Within r2SCAN meta-GGA, Sr₂ScRuO₆ (space group Fm3̄m) (using the Ba₂ScRuO₆ cell parameters) (remark: without LO-TO splitting) is found to have a highest-frequency Γ mode without LO–TO splitting of 763 cm⁻¹. Within DFT-LDA, L12 ZrPt3 (space group Pm-3m) (-0.75% biaxial strain in the (001) plane) (remark: without LO-TO splitting) is found to have a highest-frequency Γ mode without LO–TO splitting of 195 cm⁻¹. TaRuIrCo (space group Pmmm) was studied in PET-OMat-S (machine-learned potential) (remark: without LO-TO splitting), where its highest-frequency Γ mode without LO–TO splitting equals 205 cm⁻¹. Within HSE06 hybrid DFT, MgCd₂HgTe₄ (space group P4̄2m) (remark: without LO-TO splitting) is found to have a highest-frequency Γ mode without LO–TO splitting of 244 cm⁻¹. Within r2SCAN meta-GGA, Be₂HgSSe₂ (space group Cmc2₁) (remark: without LO-TO splitting) is found to have a highest-frequency Γ mode without LO–TO splitting of 524 cm⁻¹. Ta3Mo (space group Immm) (on the lattice of Zr3Mo) was studied in r2SCAN meta-GGA (remark: without LO-TO splitting), where its highest-frequency Γ mode without LO–TO splitting equals 155 cm⁻¹. Zn₂CdHgS₃Se (space group Pm) (-2.4% isotropic strain within the (001) plane) was studied in PET-OMAD-S (machine-learned potential) (remark: without LO-TO splitting), where its highest-frequency Γ mode without LO–TO splitting equals 326 cm⁻¹. alpha-V2O5 (space group Pmmn) (+1% biaxial strain in the (001) plane, other dimensions held) was studied in DFT (PBEsol) (remark: without LO-TO splitting), where its highest-frequency Γ mode without LO–TO splitting equals 1028 cm⁻¹. When unstrained V2O5 (layered V2O5 (PDF 41-1426), Pmmn) is measured, the highest zone-centre phonon is 996 cm⁻¹ (powder, operando Raman spectroscopy). Within r2SCAN meta-GGA, Na₂HgSe₂ (space group I4/mmm) (remark: without LO-TO splitting) is found to have a highest-frequency Γ mode without LO–TO splitting of 257 cm⁻¹. Within PET-MAD-S 1.6 (machine-learned potential), SrPtGe₃ (space group I4mm) (uniaxial [001] strain of +3.6%) (remark: without LO-TO splitting) is found to have a highest-frequency Γ mode without LO–TO splitting of 207 cm⁻¹. anticotunnite dilithium oxide (+1% strain along the [010] axis, no transverse cell relaxation) was studied in DFT (PBEsol) (remark: without LO-TO splitting), where its highest-frequency Γ mode without LO–TO splitting equals 662 cm⁻¹. In the lab, unstrained Li2O (antifluorite, Fm-3m) shows a highest zone-centre phonon of 520 cm⁻¹ (powder, Raman spectroscopy). Within BLYP+U, KZrF5 (space group Immm) (remark: without LO-TO splitting) is found to have a highest-frequency Γ mode without LO–TO splitting of 566 cm⁻¹. zinc-blende AlAs (space group F-43m) (at 3 GPa) was studied in DFT (PBEsol) (remark: without LO-TO splitting), where its highest-frequency Γ mode without LO–TO splitting equals 369 cm⁻¹. As measured, AlAs (zinc blende, F-43m) at ambient pressure has a highest zone-centre phonon of 363 cm⁻¹ (Raman). Within r2SCAN+rVV10, As₂S₂Te (space group R3m) (using the Sb₂S₂Te cell parameters) (remark: without LO-TO splitting) is found to have a highest-frequency Γ mode without LO–TO splitting of 242 cm⁻¹. Within r2SCAN meta-GGA, Hf₅Pd (space group P4/mmm) (remark: without LO-TO splitting) is found to have a highest-frequency Γ mode without LO–TO splitting of 145 cm⁻¹. Pb₂CdSnTe₄ (space group P4mm) (-2.4% isotropic strain within the (110) plane) was studied in PET-OMAD-S (machine-learned potential) (remark: without LO-TO splitting), where its highest-frequency Γ mode without LO–TO splitting equals 132 cm⁻¹. Within HSE06 hybrid DFT, In3AlP2As2 (space group P3m1) (-4.5% uniaxial strain along [1-100], other dimensions held) (remark: without LO-TO splitting) is found to have a highest-frequency Γ mode without LO–TO splitting of 401 cm⁻¹. Hf₂ZrTiN₄ (space group Cmmm) was studied in DFT (PBEsol) (remark: without LO-TO splitting), where its highest-frequency Γ mode without LO–TO splitting equals 579 cm⁻¹. Within PET-OMAD-S (machine-learned potential), Cd4Hg2STe5 (space group P3m1) (+2% biaxial strain in the (0001) plane) (remark: without LO-TO splitting) is found to have a highest-frequency Γ mode without LO–TO splitting of 261 cm⁻¹. Within PET-OMAD-S (machine-learned potential), BaPd₂Au (space group R3̄m) (remark: without LO-TO splitting) is found to have a highest-frequency Γ mode without LO–TO splitting of 180 cm⁻¹. Ti4STe7 (space group P3m1) was studied in r2SCAN+rVV10 (remark: without LO-TO splitting), where its highest-frequency Γ mode without LO–TO splitting equals 323 cm⁻¹. CuHg2AlSe4 (space group I-4) was studied in SevenNet-l3i5 (machine-learned potential) (remark: without LO-TO splitting), where its highest-frequency Γ mode without LO–TO splitting equals 325 cm⁻¹. Within PET-OMat-S (machine-learned potential), SrPbFeBiO₆ (space group F4̄3m) (remark: not the ground state; without LO-TO splitting) is found to have a highest-frequency Γ mode without LO–TO splitting of 656 cm⁻¹. CdSbP (space group C2) was studied in HSE06 hybrid DFT (remark: without LO-TO splitting), where its highest-frequency Γ mode without LO–TO splitting equals 437 cm⁻¹.